hybrid DFT (HSE06) predicts that MgCdAl₄O₈ (F4̄3m) has a calculated Eg of 5.33 eV.
RPBE predicts that eta-Fe₅Si₃ ((0001)-plane biaxial strain: -1%) has a calculated Eg of 0.00 eV. Experimentally, unstrained Fe5Si3 (P63/mcm) has a band gap of 0 eV (metallic, no gap).
DFT (r2SCAN) predicts that MnFeP₂ (Cc) has a calculated Eg of 0.00 eV.
PBE0 predicts that potassium hexabromoselenate (Fm3̄m) (uniaxial [110] strain of +1%) has a calculated Eg of 3.10 eV.
DFT (PBEsol) gives Hf₃Si₃N₈ (P6̄) (in the unit cell of Ge₃Si₃N₈) a calculated Eg of 1.17 eV.
DFT (PBE) predicts that TiRuIr₂O₈ (Cmm2) (uniaxial [010] strain of +1.6%) has a calculated Eg of 0.00 eV.
hybrid DFT (HSE06) predicts that anatase titanium dioxide (uniaxial [110] strain of +1%) has a calculated Eg of 3.56 eV. As measured, unstrained TiO2 (anatase, I41/amd) has a band gap of 3.2 eV.
HSE06@PBE predicts that a two-dimensional (2D) nanosheet of CaH₂O₂ (under an in-plane biaxial strain of -3%) has a calculated Eg of 5.36 eV.
DFT (PBE) gives CoInO₃ (R32) (external pressure of 4 GPa) a calculated Eg of 0.54 eV.
hybrid DFT (HSE06) gives KNiF3 (P4/mmm) a calculated Eg of 5.26 eV. In the lab, KNiF3 (cubic perovskite, Pm-3m) shows a band gap of 6.2 eV (approximate value).
DFT (PBEsol) gives PbHgTe₂ (P3m1) a calculated Eg of 0.30 eV.
HSE06@PBE gives rock-salt LiBr (Fm-3m) a calculated Eg of 6.16 eV. As measured, it has a band gap of 7.6 eV (rock salt, mostly low-temperature values).
GW (G₀W₀@PBE) predicts that barium aluminum niobate (P4/mmm) has a calculated Eg of 1.85 eV.
LDA (VWN) gives TiSnS₃Se (P3m1) ((0001)-plane biaxial strain: +1.6%) a calculated Eg of 0.00 eV.
DFT (PBE) predicts that Hf₄PtZn (C2/m) has a calculated Eg of 0.00 eV.
HSE06@PBE predicts that Mo2Se3Te (P3m1) has a calculated Eg of 1.00 eV. In experiments on Mo2Se3Te (alloy, P63/mmc), the optical gap is 1.42 eV (1 layer, photoluminescence peak).
AM05 predicts that eta2-AlCu (C2/m) (+1.2% biaxial strain in the (100) plane) has a calculated Eg of 0.00 eV. Experimentally, unstrained AlCu (C2/m) has a band gap of 0 eV (metallic, no gap).
hybrid DFT (HSE06) gives CsCu₂I₃ (Cmcm) a calculated Eg of 3.50 eV.
HSE06@PBE gives Sr₂H₂ClBr (P4mm) (uniaxial [100] strain of -0.8%) a calculated Eg of 5.06 eV.
DFT (PBEsol) gives CrMoC (P3m1) (on the lattice of HfMoC) a calculated Eg of 0.00 eV.
HSE06@PBE predicts that CdB₂ZrO₆ (R3̄) has a calculated Eg of 5.44 eV.
DFT-LDA gives Sb₄N₃F₃ (C2/m) (external pressure of 6 GPa) a calculated Eg of 0.00 eV.
PBE+D3 predicts that H₄NF (P6₃mc) has a calculated Eg of 9.11 eV.
GW (G₀W₀@PBE) predicts that ordered Hf₀.₇₅Zr₀.₂₅O₂ (P1) has a calculated Eg of 5.71 eV.
DFT (r2SCAN) predicts that Fe6GeSi (P4/mmm) (+2% biaxial strain in the (001) plane, other dimensions held) has a calculated Eg of 0.00 eV.
DFT (r2SCAN) gives rock-salt cesium chloride (Fm3̄m) (uniaxial [110] strain of +2%) a calculated Eg of 5.49 eV. When unstrained CsCl (Pm-3m) is measured, the band gap is 8.2 eV.
PBE+D3(BJ) gives TaWS₂Se₂ (P6̄m2) ((0001)-plane biaxial strain: +3%) a calculated Eg of 0.00 eV.
PBE0 gives lithium antimonide (Fm3̄m) (in the unit cell of Li₃Bi) a calculated Eg of 1.64 eV. Measurements on unstrained Li3Sb (β, Fm-3m) find a band gap of 1.25 eV.
DFT (PBE) gives Fe₆Co (C2/m) ((001)-plane biaxial strain: +0.8%) a calculated Eg of 0.00 eV.
hybrid DFT (HSE06) gives ordered Sn₀.₅Ge₀.₅Te (Cm) a calculated Eg of 0.22 eV.
DFT (PBE) predicts that LaAgSTe (P2₁/c) ((010)-plane biaxial strain: -0.8%) has a calculated Eg of 0.69 eV.
PBE0 predicts that cubic strontium titanate (uniaxial [111] strain of +3%) has a calculated Eg of 3.86 eV. Experiment gives unstrained SrTiO3 (Pm-3m) a band gap of 3.2 eV (bulk).